DFT results

Formula & Symmetry & Case & observed & Theory & Result \\
\hline
Li3Ag5O4 & C2/m & - & - & DFT-PBEsol & frequency of the lowest Γ-point optical mode (negative values denote imaginary frequencies) -189.2 cm-1 \\
SnHfS₂Se₂ & #156 & (0001) in-plane biaxial strain of -3% & - & PBE+D3(BJ) & strain energy E_s 20.77 meV/atom; mean biaxial stress (tension positive) -4.955 GPa \\
RuCoNi₂Si₈ (ruthenium cobalt nickel silicide) & #99 & (100) in-plane biaxial strain of -3% & - & DFT-PBEsol & calculated band gap 0.00 eV \\
AlGa₃Sb₄ (aluminum gallium antimonide) & #8 & - & - & PET-OMAD-S (machine-learned potential) & formation energy from the elements -0.12 eV/atom \\
In2Te3 & - & sheet & - & DFT (LDA) & lattice parameter a 4.143 Å; mean nearest-neighbor separation 2.885 Å; z_max − z_min of the atomic positions 6.945 Å; smallest first-neighbour distance of tellurium 2.835 Å; maximum distance from Te to its first-shell neighbors 3.087 Å \\
In2Ga3N5 & R3m & +4.5% shear strain between [1-100] and [11-20] & - & PET-MAD-S 1.6 (machine-learned potential) & strain energy E_s 7.465 meV/atom; τ_shear 4.081 GPa \\
B2 TaRu & Pm-3m & - & - & LDA+SOC & density of states N(E) averaged over approximately E_F ± 0.2 eV 1.581 states/eV per atom; mean Fermi velocity ⟨v_F⟩ 3.291 10⁵ m/s \\
wurtzite GaN & #186 & uniaxial [0001] strain of +2% & unstrained GaN (P63mc): band gap = 3.34 eV & DFT-PBE & calculated band gap 1.78 eV \\